HgSr$_2$P$_2$ [I4/mmm, tetragonal] by r2SCAN+rVV10 -> net magnetic moment 0.00 μB per atom
XeO$_2$F$_2$ [Fmm2, orthorhombic] by HSE06 hybrid DFT -> theoretical least direct gap 4.68 eV
PbTl$_2$Na [Fm$\bar{3}$m, cubic] by r2SCAN meta-GGA -> density 9.10 g/cm³, energy above competing phases 25 meV/atom, cohesive energy 2.13 eV/atom, states at Fermi level 0.54 per eV per atom
CoWB$_2$ [Pnma, orthorhombic] by r2SCAN meta-GGA -> net magnetic moment 0.00 μB per atom
As$_4$S$_4$N$_2$H$_6$ [C2, monoclinic] by r2SCAN+D4 -> density 2.58 g/cm³
ThNF (thorium nitride fluoride) [P6$_3$mc, hexagonal] by HSE06 hybrid DFT -> volume 15.8 Å³ per atom
Cr$_2$InO$_4$ [Fd$\bar{3}$m, cubic] by r2SCAN meta-GGA -> volume 11.7 Å³ per atom
VNaN$_2$ [I$\bar{4}$2d, tetragonal] by HSE06 hybrid DFT -> theoretical band gap 2.43 eV
AuSeBr [P2$_1$/c, monoclinic] by r2SCAN+D4 -> volume 28.5 Å³ per atom [experimental value: AuSeBr (Pnma): volume 25.44 Å³/atom (diffraction)]
ReCuBa$_2$O$_6$ [Fm$\bar{3}$m, cubic] by r2SCAN meta-GGA -> net magnetic moment 0.00 μB per atom
K2MnP [P4/nmm] by r2SCAN meta-GGA -> largest atomic moment 3.77 μB, magnetisation 0.00 T, size of the spin polarisation at Fermi level 0.0 %, lead of parallel spins over the best other order -404 meV per magnetic atom
Li$_2$NiF$_4$ (dilithium nickel tetrafluoride) [Imma, orthorhombic] by r2SCAN meta-GGA -> net magnetic moment 0.00 μB per atom
AgBiOI2 [P4/nmm] by r2SCAN+rVV10 -> net magnetic moment 0.00 μB per atom
IrThAs [P2$_1$3, cubic] by r2SCAN meta-GGA -> density 11.88 g/cm³, cohesive energy 6.34 eV/atom, states at Fermi level 0.01 per eV per atom
AuMn$_2$Hf [Fm$\bar{3}$m, cubic] by r2SCAN meta-GGA -> net magnetic moment 1.56 μB per atom
Pt$_3$Te$_2$Se$_4$ [C2/m, monoclinic] by optB86b-vdW -> density 9.61 g/cm³, energy above competing phases 18 meV/atom, states at Fermi level 0.36 per eV per atom
Nb$_2$Ti$_2$As$_3$ [I2$_1$3, cubic] by DFT (PBEsol) -> volume 16.2 Å³ per atom
BeB2C2 [Imm2] by HSE06 hybrid DFT -> theoretical band gap 1.61 eV
RhMn$_2$ [I4/mmm, tetragonal] by r2SCAN meta-GGA -> formation energy -0.37 eV per atom
TlAgCd2S4 [Pc] by r2SCAN+rVV10 -> volume 25.2 Å³ per atom
Hf$_2$Lu$_2$BS$_3$ [P$\bar{3}$m1, trigonal], spin-restricted by DFT (PBE) -> theoretical band gap 0.00 eV
KBaRuO4 [C2/m] by r2SCAN meta-GGA -> largest atomic moment 1.40 μB, lead of parallel spins over the best other order -99 meV per magnetic atom
NiMgO$_3$ [R$\bar{3}$, rhombohedral], spin-restricted by r2SCAN meta-GGA -> density 4.68 g/cm³, cohesive energy 4.72 eV/atom
Li$_2$RbBr$_3$ [Cmc2$_1$, orthorhombic] by r2SCAN+rVV10, harmonic -> lowest optical phonon at Γ (negative if imaginary) by r2SCAN 21 cm⁻¹, highest phonon at Γ without the LO shift by r2SCAN 377 cm⁻¹, lowest phonon among the waves that double the cell (negative if imaginary) by r2SCAN -22 cm⁻¹, most imaginary phonon (negative, or 0 if there is none) by r2SCAN -22 cm⁻¹, top of the phonon spectrum by r2SCAN 384 cm⁻¹